Relaxed structures from a DFT study of Rh on Cd's site in CdS (F-43m)

They can include metastable forms and reference structures, such as a clean host or a free molecule. Learned potentials proposed many of the starting structures, and made any amorphous part.

A periodic cell (Cd26RhS27, charge +1), relaxed in HSE06:
54
Lattice="-8.8163 0 8.8163 0 8.8163 8.8163 -8.8163 8.8163 0" pbc="T T T"
Cd -2.921 0.087 2.925
Cd -2.902 5.758 2.9
Cd -8.77 5.974 2.896
Cd -8.767 11.707 2.968
Cd -5.769 8.707 3.053
S -4.405 4.359 4.411
S -10.253 10.269 4.443
S -7.32 7.303 4.475
Cd -3.041 8.721 5.769
Cd -5.896 0.087 5.891
Cd -5.91 5.758 5.92
Cd -11.758 5.903 5.876
Cd -8.797 8.797 5.917
Cd -11.738 11.761 5.899
Cd -5.897 11.793 5.895
S -4.462 7.31 7.322
S -7.383 4.276 7.386
S -10.269 7.315 7.365
S -13.198 10.268 7.38
S -7.344 10.296 7.35
S -10.27 13.246 7.362
Rh -8.813 0.276 8.819
Cd -8.816 5.833 8.816
Cd -2.891 5.976 8.769
Cd -11.722 8.797 8.834
Cd -5.907 8.8 8.799
Cd -2.962 11.708 8.76
Cd -8.814 11.759 8.817
Cd -14.743 5.975 8.86
Cd -14.676 11.701 8.871
S -10.064 16.443 10.072
S -10.246 4.276 10.25
S -13.166 7.305 10.312
S -7.36 7.319 10.268
S -16.128 10.014 10.33
S -10.286 10.296 10.284
S -4.432 10.273 10.256
S -7.359 13.247 10.275
S -13.193 13.278 10.261
Cd -8.833 8.8 11.716
Cd -11.74 11.793 11.733
Cd -5.891 11.765 11.736
Cd -5.877 5.903 11.755
S -10.31 7.309 13.161
S -13.225 10.338 13.224
S -7.377 10.273 13.192
S -10.269 13.279 13.189
S -13.225 16.213 13.225
S -16.184 13.279 13.259
Cd -8.867 5.975 14.737
Cd -8.867 11.712 14.661
S -10.318 10.031 16.123
S -13.258 13.278 16.183
S -16.382 16.443 16.381

A periodic cell (Cd26RhS27, charge +3), relaxed in DD-RSH-CAM with forces of up to 0.18 eV/Å left:
54
Lattice="-8.8163 0 8.8163 0 8.8163 8.8163 -8.8163 8.8163 0" pbc="T T T"
Cd -2.989 2.972 0.108
Cd -5.825 5.813 0.083
Cd -5.874 2.947 2.944
Cd -2.951 5.874 2.937
Cd -2.991 0.084 2.997
Cd -0.106 2.991 2.991
Cd -8.736 5.81 2.991
Cd -5.838 8.708 2.976
S -4.412 4.407 4.405
S -7.371 7.348 4.412
S -10.278 10.268 4.423
Cd -5.817 0.083 5.827
Cd -8.71 2.971 5.829
Cd -0.087 5.832 5.827
Cd -3.015 8.699 5.803
Cd -2.946 2.959 5.869
Cd -11.73 5.866 5.9
Cd -5.881 5.874 5.866
Cd -8.822 8.813 5.915
Cd -5.894 11.726 5.886
S -10.288 7.331 7.343
S -7.35 10.276 7.345
S -7.362 4.412 7.357
S -4.427 7.349 7.359
S -13.207 10.267 7.354
S -10.274 13.215 7.359
Cd -5.827 2.988 8.709
Cd -2.991 5.831 8.728
Cd -8.816 5.918 8.817
Cd -11.713 8.814 8.81
Cd -5.926 8.815 8.817
Cd -8.823 11.713 8.809
Rh -8.812 17.587 8.821
S -16.384 10.067 10.061
S -10.103 16.351 10.097
S -10.276 4.413 10.271
S -13.216 7.349 10.262
S -7.342 7.331 10.291
S -10.286 10.275 10.283
S -4.424 10.255 10.282
S -13.225 13.209 10.284
S -7.363 13.203 10.27
Cd -5.893 5.881 11.739
Cd -8.815 8.815 11.71
Cd -11.746 11.725 11.736
S -10.274 7.349 13.208
S -13.237 10.272 13.211
S -7.351 10.255 13.211
S -16.163 13.21 13.225
S -10.287 13.19 13.228
S -13.217 16.138 13.231
S -13.22 13.193 16.162
S -10.064 10.047 16.391
S -16.347 16.35 16.35

A periodic cell (Cd26RhS27, charge +2, net moment 1 μB), relaxed in DD-RSH-CAM with forces of up to 0.11 eV/Å left:
54
Lattice="-8.8163 0 8.8163 0 8.8163 8.8163 -8.8163 8.8163 0" pbc="T T T"
Cd -5.863 5.868 0.063
Cd -5.877 2.944 2.936
Cd -2.934 5.84 2.927
Cd -2.959 0.073 2.962
Cd -0.045 2.937 2.964
Cd -8.752 5.864 2.958
Cd -5.82 8.718 2.998
S -4.41 4.391 4.407
S -7.352 7.329 4.436
S -10.274 10.268 4.427
Cd -3.01 8.731 5.805
Cd -5.856 0.072 5.856
Cd -2.942 2.952 5.878
Cd -5.887 5.84 5.886
Cd -11.744 5.869 5.889
Cd -0.067 5.879 5.86
Cd -8.816 8.806 5.91
Cd -5.894 11.745 5.886
S -10.285 7.322 7.347
S -4.434 7.335 7.347
S -7.349 10.277 7.347
S -7.368 4.363 7.361
S -13.209 10.266 7.36
S -10.274 13.222 7.359
Rh -8.824 0.071 8.81
Cd -5.858 2.934 8.774
Cd -8.817 5.882 8.815
Cd -2.953 5.88 8.752
Cd -11.722 8.805 8.815
Cd -5.913 8.805 8.812
Cd -8.819 11.727 8.813
Cd -2.965 11.745 8.847
S -10.079 16.357 10.099
S -16.25 10.031 10.204
S -10.271 4.363 10.265
S -13.199 7.331 10.28
S -7.348 7.322 10.284
S -10.286 10.277 10.283
S -4.421 10.261 10.272
S -13.218 13.223 10.271
S -7.359 13.213 10.273
Cd -5.887 5.877 11.745
Cd -8.82 8.806 11.719
Cd -11.747 11.744 11.736
S -10.287 7.334 13.196
S -13.233 10.294 13.215
S -7.358 10.263 13.208
S -16.176 13.224 13.232
S -10.281 13.218 13.211
S -13.222 16.164 13.227
Cd -8.783 11.748 14.662
S -10.216 10.055 16.225
S -13.236 13.218 16.171
S -16.356 16.358 16.367

A periodic cell (Cd26RhS27, net moment 3 μB), relaxed in DD-RSH-CAM:
54
Lattice="-8.8163 0 8.8163 0 8.8163 8.8163 -8.8163 8.8163 0" pbc="T T T"
Cd -2.929 0.006 2.928
Cd -5.877 2.948 2.94
Cd -8.82 5.893 2.933
S -4.408 4.411 4.409
S -7.347 7.348 4.409
S -10.285 10.284 4.409
Cd -5.888 0.006 5.888
Cd -8.818 2.926 5.896
Cd -2.94 2.948 5.875
Cd -11.755 5.882 5.878
Cd -5.878 5.886 5.877
Cd -8.817 8.824 5.879
S -7.347 4.406 7.348
S -10.284 7.344 7.348
S -4.409 7.348 7.348
S -13.223 10.284 7.347
S -7.347 10.286 7.348
S -10.286 13.226 7.346
Cd -11.736 2.926 8.815
Cd -5.895 2.928 8.817
Cd -14.699 5.893 8.814
Cd -8.816 5.882 8.816
Cd -2.934 5.894 8.818
Cd -11.753 8.824 8.816
Cd -5.88 8.824 8.817
Cd -8.817 11.766 8.816
Rh -8.813 17.608 8.819
S -16.217 10.229 10.23
S -10.243 16.203 10.243
S -10.283 4.406 10.286
S -13.223 7.348 10.286
S -7.346 7.345 10.287
S -10.284 10.287 10.286
S -4.408 10.284 10.287
S -13.227 13.218 10.281
S -7.346 13.226 10.288
Cd -8.814 2.928 11.737
Cd -14.709 8.828 11.74
Cd -11.755 5.887 11.755
Cd -5.878 5.882 11.755
Cd -8.816 8.824 11.753
Cd -11.757 11.761 11.757
S -10.284 7.348 13.225
S -13.223 10.278 13.226
S -7.346 10.284 13.225
S -16.167 13.218 13.221
S -10.28 13.217 13.23
S -13.223 16.163 13.225
Cd -8.813 5.894 14.699
Cd -11.739 8.828 14.71
Cd -14.692 11.761 14.692
S -10.227 10.227 16.223
S -13.219 13.217 16.17
S -16.204 16.204 16.207

A periodic cell (Cd26RhS27, charge -1, net moment 2 μB), relaxed in DD-RSH-CAM:
54
Lattice="-8.8163 0 8.8163 0 8.8163 8.8163 -8.8163 8.8163 0" pbc="T T T"
Cd -2.916 5.835 2.922
Cd -5.854 8.804 2.963
S -4.404 4.385 4.411
S -7.334 7.318 4.432
S -10.28 10.272 4.412
Cd -2.966 8.81 5.849
Cd -5.893 5.835 5.9
Cd -8.808 8.812 5.873
Cd -11.748 11.747 5.885
S -4.422 7.321 7.339
S -7.341 10.285 7.346
S -10.284 13.222 7.347
S -7.359 4.349 7.36
S -10.279 7.333 7.354
S -13.223 10.272 7.351
Rh -8.823 0.203 8.811
Cd -8.817 5.848 8.816
Cd -11.762 8.812 8.823
Cd -5.869 8.813 8.811
Cd -8.815 11.771 8.818
Cd -11.694 14.763 8.843
Cd -14.707 11.711 8.87
S -10.193 16.256 10.201
S -10.27 4.348 10.275
S -13.201 7.318 10.298
S -7.353 7.335 10.279
S -16.119 10.218 10.331
S -10.288 10.286 10.29
S -4.404 10.273 10.284
S -13.212 13.249 10.27
S -7.342 13.22 10.291
Cd -17.577 11.712 11.746
Cd -8.838 14.762 11.698
Cd -11.703 17.6 11.707
Cd -8.823 8.814 11.761
Cd -5.88 11.745 11.752
Cd -11.759 11.786 11.752
Cd -14.688 14.699 11.761
S -10.292 7.321 13.209
S -13.227 10.309 13.222
S -7.349 10.273 13.225
S -16.176 13.249 13.24
S -10.276 13.252 13.205
S -13.225 16.18 13.223
Cd -8.871 11.722 14.694
Cd -14.695 11.786 14.693
Cd -11.765 14.701 14.685
Cd -14.744 17.6 14.744
Cd -17.605 14.764 14.755
S -10.338 10.238 16.107
S -13.241 13.251 16.176
S -16.248 16.257 16.255
Cd -11.749 11.72 17.578
Cd -14.751 14.762 17.611

A periodic cell (Cd26RhS27, charge -3), relaxed in DD-RSH-CAM with forces of up to 0.14 eV/Å left:
54
Lattice="-8.8163 0 8.8163 0 8.8163 8.8163 -8.8163 8.8163 0" pbc="T T T"
S -4.405 4.45 4.352
S -7.354 7.366 4.389
S -10.311 10.285 4.369
Cd -0.164 5.826 5.725
Cd -2.921 2.993 5.816
Cd -8.836 8.837 5.849
Cd -5.834 5.951 5.86
Cd -6.12 0.177 6.138
S -7.331 4.474 7.301
S -10.312 7.366 7.34
S -4.374 7.388 7.344
S -13.151 10.398 7.342
S -7.38 10.292 7.359
S -10.352 13.248 7.368
Rh -16.564 8.885 8.479
Cd -5.864 3.027 8.81
Cd -8.839 5.863 8.803
Cd -5.863 8.824 8.821
Cd -11.782 8.86 8.805
Cd -8.851 11.797 8.813
Cd -5.952 14.647 8.782
Cd -2.899 6.009 8.908
S -10.381 4.363 10.16
S -13.28 7.353 10.219
S -16.135 10.348 10.202
S -7.382 7.355 10.294
S -10.326 10.325 10.303
S -4.378 10.282 10.261
S -7.4 13.222 10.333
S -13.237 13.308 10.338
S -10.262 16.248 10.322
Cd -8.882 2.901 11.599
Cd -11.758 5.908 11.647
Cd -14.747 8.88 11.686
Cd -5.853 11.747 11.706
Cd -8.85 8.844 11.782
Cd -11.807 11.799 11.824
Cd -8.927 14.738 11.763
Cd -11.822 17.543 11.771
Cd -14.723 14.759 11.857
S -10.405 7.406 13.187
S -13.25 10.253 13.227
S -7.374 10.354 13.172
S -16.236 13.152 13.155
S -10.309 13.226 13.317
S -13.357 16.278 13.371
Cd -14.692 11.769 14.671
Cd -11.875 14.707 14.721
Cd -8.904 11.662 14.819
Cd -11.569 9.107 14.946
S -16.209 15.881 15.984
S -13.224 13.15 16.209
S -9.585 9.871 16.458
Cd -11.544 11.403 17.312

A periodic cell (Cd26RhS27, charge -2, net moment 1 μB), relaxed in DD-RSH-CAM:
54
Lattice="-8.8163 0 8.8163 0 8.8163 8.8163 -8.8163 8.8163 0" pbc="T T T"
S -4.404 4.391 4.406
S -7.35 7.335 4.369
S -10.284 10.271 4.381
Cd -8.806 8.813 5.85
Cd -5.887 5.884 5.855
Cd -11.776 11.707 5.868
Cd -8.828 14.691 5.894
S -7.349 4.405 7.333
S -4.401 7.321 7.325
S -10.284 7.353 7.342
S -7.333 10.272 7.335
S -10.301 13.175 7.331
S -13.266 10.264 7.353
Cd -5.884 2.963 8.837
Cd -8.813 5.88 8.813
Cd -11.777 8.813 8.818
Cd -5.844 8.815 8.807
Cd -8.81 11.744 8.814
Cd -11.704 14.72 8.814
Rh -17.497 8.884 8.875
S -10.211 16.199 10.18
S -10.297 4.412 10.279
S -13.269 7.34 10.271
S -7.338 7.353 10.285
S -10.289 10.271 10.29
S -4.387 10.285 10.284
S -16.12 10.363 10.35
S -13.195 13.247 10.279
S -7.343 13.207 10.285
Cd -11.782 5.889 11.734
Cd -14.702 8.86 11.748
Cd -8.855 14.721 11.693
Cd -11.686 17.586 11.672
Cd -8.81 2.971 11.76
Cd -8.817 8.814 11.777
Cd -5.874 11.737 11.755
Cd -11.754 11.766 11.765
Cd -14.67 14.714 11.764
S -10.305 7.321 13.216
S -13.193 10.272 13.245
S -7.345 10.284 13.24
S -16.15 13.24 13.237
S -10.271 13.225 13.228
S -13.209 16.2 13.22
Cd -11.701 8.841 14.738
Cd -8.861 11.718 14.737
Cd -14.671 11.763 14.688
Cd -11.762 14.704 14.678
Cd -14.764 17.578 14.74
S -10.213 10.197 16.225
S -13.204 13.219 16.172
S -16.249 16.153 16.184
Cd -11.699 11.712 17.586
Cd -14.746 14.708 17.586

A periodic cell (Cd26RhS27, charge +1, net moment 4 μB), relaxed in DD-RSH-CAM:
54
Lattice="-8.8163 0 8.8163 0 8.8163 8.8163 -8.8163 8.8163 0" pbc="T T T"
Cd -2.94 0.05 2.923
Cd -5.878 2.958 2.925
Cd -8.793 5.894 2.923
S -4.402 4.416 4.386
S -7.349 7.362 4.388
S -10.266 10.292 4.388
Cd -8.787 2.974 5.847
Cd -2.931 2.958 5.849
Cd -5.872 5.891 5.849
Cd -5.872 0.053 5.853
Cd -11.752 5.911 5.869
Cd -8.807 8.835 5.873
S -7.355 4.429 7.331
S -10.285 7.367 7.33
S -4.408 7.36 7.323
S -13.215 10.3 7.328
S -7.337 10.298 7.329
S -10.27 13.23 7.33
Cd -11.753 2.968 8.831
Cd -5.873 2.968 8.761
Cd -14.684 5.888 8.834
Cd -8.814 5.922 8.796
Cd -2.945 5.883 8.762
Cd -11.747 8.84 8.797
Cd -5.879 8.836 8.794
Cd -8.813 11.754 8.798
S -16.237 10.202 10.161
S -10.223 16.263 10.168
S -10.271 4.431 10.263
S -13.217 7.364 10.27
S -7.341 7.366 10.265
S -10.289 10.299 10.268
S -4.409 10.3 10.266
S -13.227 13.236 10.26
S -7.354 13.232 10.266
Cd -8.841 2.973 11.742
Cd -11.755 5.897 11.74
Cd -5.878 5.911 11.728
Cd -14.687 8.815 11.743
Cd -8.818 8.838 11.718
Cd -11.754 11.772 11.728
S -10.276 7.366 13.204
S -13.221 10.297 13.208
S -7.359 10.294 13.205
S -16.158 13.241 13.206
S -10.288 13.241 13.207
S -13.221 16.187 13.207
Cd -8.839 5.897 14.671
Cd -11.754 8.815 14.668
Cd -14.691 11.775 14.684
S -13.217 13.238 16.155
S -16.22 16.264 16.242
S -10.201 10.199 16.253
Rh -8.812 8.823 17.615

A periodic cell (Cd26RhS27, charge +1, net moment 2 μB), relaxed in DD-RSH-CAM:
54
Lattice="-8.8163 0 8.8163 0 8.8163 8.8163 -8.8163 8.8163 0" pbc="T T T"
Cd -5.867 5.876 0.051
Cd -2.909 0.043 2.89
Cd -5.857 2.928 2.938
Cd -8.758 5.875 2.925
S -4.404 4.413 4.388
S -7.34 7.372 4.38
S -10.262 10.284 4.37
Cd -2.951 2.927 5.834
Cd -5.87 5.903 5.845
Cd -5.903 0.051 5.885
Cd -8.807 2.977 5.865
Cd -11.752 5.916 5.862
Cd -0.059 5.878 5.854
Cd -8.808 8.833 5.867
S -7.345 4.44 7.325
S -10.282 7.366 7.326
S -4.403 7.372 7.319
S -13.233 10.286 7.344
S -7.339 10.297 7.322
S -10.29 13.191 7.318
Cd -2.947 5.873 8.729
Cd -11.743 2.976 8.809
Cd -5.881 2.979 8.78
Cd -8.813 5.916 8.796
Cd -11.74 8.834 8.8
Cd -5.886 8.833 8.792
Cd -8.814 11.747 8.797
S -10.115 16.227 10.092
S -16.245 10.233 10.175
S -4.389 10.285 10.248
S -10.279 4.438 10.267
S -13.221 7.374 10.275
S -7.343 7.366 10.269
S -10.288 10.298 10.273
S -7.336 13.191 10.277
S -13.215 13.256 10.265
Cd -8.82 2.979 11.729
Cd -11.756 5.903 11.745
Cd -5.878 5.916 11.733
Cd -14.7 8.848 11.725
Cd -8.819 8.834 11.725
Cd -11.752 11.774 11.733
S -10.286 7.373 13.212
S -13.221 10.309 13.208
S -7.362 10.287 13.221
S -16.159 13.258 13.217
S -10.286 13.257 13.198
S -13.223 16.212 13.207
Cd -11.74 8.849 14.687
Cd -14.692 11.775 14.679
S -13.229 13.258 16.149
S -10.188 10.228 16.236
S -16.333 16.238 16.323
Rh -8.811 8.819 17.621

A periodic cell (Cd26RhS27, charge +1), relaxed in DD-RSH-CAM:
54
Lattice="-8.8163 0 8.8163 0 8.8163 8.8163 -8.8163 8.8163 0" pbc="T T T"
Cd -2.917 0.085 2.921
Cd -2.901 5.755 2.899
Cd -8.77 5.977 2.892
Cd -8.763 11.704 2.968
Cd -5.761 8.698 3.06
S -4.404 4.359 4.411
S -10.253 10.269 4.442
S -7.322 7.301 4.478
Cd -3.048 8.712 5.761
Cd -5.9 0.085 5.895
Cd -5.911 5.755 5.921
Cd -11.759 5.903 5.875
Cd -8.798 8.798 5.917
Cd -11.738 11.76 5.9
Cd -5.898 11.796 5.896
S -4.465 7.309 7.323
S -7.344 10.296 7.35
S -7.385 4.272 7.387
S -10.27 7.315 7.364
S -13.199 10.269 7.38
S -10.27 13.246 7.362
Rh -8.814 0.293 8.818
Cd -8.815 5.832 8.816
Cd -2.887 5.978 8.769
Cd -11.721 8.797 8.832
Cd -5.907 8.801 8.801
Cd -2.962 11.705 8.756
Cd -8.814 11.758 8.817
Cd -14.747 5.977 8.861
Cd -14.675 11.698 8.875
S -10.054 16.452 10.061
S -10.244 4.272 10.248
S -13.163 7.303 10.31
S -7.36 7.318 10.268
S -16.119 10.006 10.339
S -10.286 10.297 10.284
S -4.431 10.274 10.256
S -7.36 13.248 10.274
S -13.191 13.281 10.258
Cd -8.832 8.801 11.716
Cd -11.739 11.796 11.732
Cd -5.892 11.764 11.736
Cd -5.876 5.903 11.756
S -10.308 7.307 13.158
S -13.225 10.343 13.224
S -7.376 10.274 13.193
S -10.267 13.282 13.187
S -13.225 16.216 13.225
S -16.186 13.283 13.261
Cd -8.867 5.978 14.741
Cd -8.871 11.709 14.661
S -10.328 10.023 16.114
S -13.26 13.282 16.186
S -16.391 16.452 16.391
